Measurements on Y2O3 (Ia-3) at ambient pressure find a volume of 15.07 Å³/atom (298 K, diffraction). GGA-PBEsol predicts that Y2O3 [R3m] (at 2 GPa) has a volume of 14.7 Å³ per atom.

rigid-ion Morse (force field) predicts that Ti2SrBaO6 [P4/mmm] (biaxially strained by +1.2% in the (100) plane) has a volume of 12.6 Å³ per atom.